{"formula": "WMoS2Se2", "case": "free-standing 2D crystal", "xc": "GGA-PBE", "ionisation energy [eV]": 5.5}
{"formula": "WMoSe4", "sg": "P-6m2", "xc": "PET-OMAD-S+D3(BJ) (machine-learned potential)", "average volume per atom [Å³/atom]": 19}
{"formula": "rutile iridium oxide", "case": "+1.5% isotropic strain within the (001) plane", "xc": "vdW-DF-C09", "average volume per atom [Å³/atom]": 11, "experiment": "unstrained IrO2 (P42/mnm): volume 10.68 Å³/atom (diffraction)"}
{"formula": "monoclinic Ga3InO6", "sg": "Cm, monoclinic", "xc": "PBE+D3(BJ)", "electron band mass [m_0]": 0.18}
{"formula": "tetragonal CaCrO2", "sg": "P4/mmm, tetragonal", "xc": "GGA-PBE", "maximum local spin moment [Bohr magnetons]": 2.950}
{"formula": "FeB2SnO6", "sg": "P-1", "xc": "PBE+U", "maximum local spin moment [Bohr magnetons]": 3.770}
{"formula": "beta-tin nitride", "case": "-3% isotropic strain within the (0001) plane", "xc": "GGA-PBE", "strain energy per atom [meV atom⁻¹]": 19.75, "mean in-plane stress (negative in compression) [GPa]": -6.144}
{"formula": "tetragonal Ga2AlP3", "sg": "I-4m2, tetragonal", "xc": "HSE06@PBE", "theoretical energy band gap [eV]": 2.3}
{"formula": "ilmenite cadmium metastannate", "case": "constrained to the CaSnO3 lattice", "xc": "GGA-PBEsol", "theoretical minimum vertical band gap [eV]": 1.073, "experiment": "unstrained CdSnO3 (ilmenite, R-3): band gap 3.07 eV"}
{"formula": "Li2NbOsN6", "sg": "R-3", "xc": "WC", "mean density of states in a window of roughly ±0.2 eV centred on E_F [states/eV per atom]": 0.581}
{"formula": "4H-silicon carbide", "case": "-0.8% axial strain in the [0001] direction", "xc": "PET-OMat-S (machine-learned potential)", "remark": "without LO-TO splitting", "highest phonon wavenumber at q = 0 (without LO–TO splitting) [cm^-1]": 917, "experiment": "unstrained SiC (3-layer polytype, F-43m): highest zone-centre phonon 795 cm⁻¹ (Raman)"}
{"formula": "Ag2CoSn", "sg": "Pm", "case": "no spin", "xc": "DFT-LDA", "remark": "doubtful: it includes the strain energy of another functional's geometry", "energy relative to the ferromagnetically initialized state [meV per Co atom]": -39.48}
{"formula": "cubic MoCu2Al", "sg": "F-43m, cubic", "xc": "LAK", "mean density of states in a window of roughly ±0.2 eV centred on E_F [states/eV per atom]": 0.318, "Fermi velocity averaged over the Fermi surface [10⁵ m/s]": 5.652, "spin polarisation of the electronic states near the Fermi level [%]": -11.37, "maximum local spin moment [Bohr magnetons]": 2.102}
{"formula": "Bi2S3 (bismuth sulfide)", "case": "free-standing 2D crystal, -2% equibiaxial in-plane strain", "xc": "HSE", "theoretical energy band gap [eV]": 2.3}
{"formula": "monoclinic Hf4Se5Te3", "sg": "Cm, monoclinic", "case": "46% unlike-species pairs, Cm ordering", "xc": "PBE+D3(BJ)", "heat of formation [eV/atom]": -1.1}
{"formula": "monoclinic SnGe3Te4", "sg": "Pm, monoclinic", "xc": "rev-vdW-DF2", "heat of formation [eV/atom]": -0.1}
{"formula": "K2PdCl4", "sg": "P4/mmm", "xc": "PET-OMat-S+D3(BJ) (machine-learned potential)", "heat of formation [eV/atom]": -1.6, "experiment": "formation enthalpy -1083.6 kJ/mol, or -1.6044 eV/atom (single crystal, 298 K)"}
{"formula": "rhombohedral InAlO3", "sg": "R-3c, rhombohedral", "xc": "MACE-MPA-0 (machine-learned potential)", "lowest optical phonon frequency at Γ (imaginary shown as negative) [cm^-1]": -147.1}
{"formula": "monoclinic SnSi5C6", "sg": "Cm, monoclinic", "case": "-3% isotropic strain within the (001) plane", "xc": "HSE06@PBE", "theoretical minimum vertical band gap [eV]": 2.405}
{"formula": "tetragonal MnRuCo2Pt2Ni2", "sg": "P4/mmm, tetragonal", "xc": "MACE-MPA-0 (machine-learned potential)", "compression modulus [GPa]": 210}
{"formula": "cubic Tl2LiSbI6", "sg": "Fm-3m, cubic", "xc": "DFT-LDA", "heat of formation [eV/atom]": -1.0}
{"formula": "hexagonal Ta2CN", "sg": "P-6m2, hexagonal", "case": "-1.2% axial strain in the [0001] direction", "xc": "SevenNet-0 (machine-learned potential)", "lowest optical phonon frequency at Γ (imaginary shown as negative) [cm^-1]": 88.81}
{"formula": "orthorhombic TiGeO4", "sg": "Cmmm, orthorhombic", "xc": "HSEsol", "theoretical energy band gap [eV]": 2.7}
{"formula": "hexagonal CoCu", "sg": "P-6m2, hexagonal", "xc": "EAM (force field)", "single-crystal elastic constant C44 [GPa]": 49.46, "Poisson's ratio (Voigt–Reuss–Hill average)": 0.311, "longitudinal sound speed in the polycrystalline material [km s⁻¹]": 5.010, "shear sound speed (polycrystalline) [km s⁻¹]": 2.624, "Debye temperature from elastic constants [K]": 387.3}